First-principles data

Formula	Symmetry	Case	Theory	Remark	Result	observed
BaScGeH	P-6m2	-	PET-MAD-S 1.6+D3(BJ) (machine-learned potential)	-	E_f -0.72 eV atom⁻¹	-
BaNbS3	P63/mmc	-	PET-OMAD-S (machine-learned potential)	-	B0 51 GPa	-
Sc2Ni2In	P4/mbm	-	PBE	-	magnetic moment per atom 0.00 μB per atom	-
RbK5Br6	C2/m	-	r2SCAN	-	electron band mass 0.38 mₑ	-
zinc-blende BP	F-43m	-	SevenNet-0 (machine-learned potential)	-	volume 11.6 Å^3/atom	volume 11.77 Å³/atom (diffraction)
ordered Hf0.2Zr0.8N	I4/m	uniaxially strained by -1.5% along [001]	PBEsol	-	theoretical bandgap energy 0.00 eV	-
cubic CrN	-	-	LDA	not the ground state	B0 325 GPa	bulk modulus 257 GPa (powder, 300 K, synchrotron X-ray diffraction in a large-volume press)
Ti2Mo3Ni	Cm	P = 3 GPa	PBE	-	longest Mo bond length in the first coordination shell 3.031 Å; (V − V0)/V0 -1.570 %	-
Y3Ge6N11	P4bm	-	PBEsol	-	length of lattice vector a 10.23 Å; c 5.097 Å; crystal density 5.331 g/cm^3; mean nearest-neighbour (NN) spacing 1.902 Å	-
GaVGe2	P3m1	-	LDA	-	N(E) within ~0.4 eV of EF 0.723 states/eV per atom; maximum site-projected spin moment 0.000 Bohr magnetons	-
PbGe3Se4	Cm	-	HSE06@PBE	-	theoretical smallest valence-to-conduction band gap at the same k-point 0.539 eV	-
Ba2SrTi2SnO9	Cmmm	-	PBE+rVV10L	-	theoretical smallest valence-to-conduction band gap at the same k-point 2.340 eV	-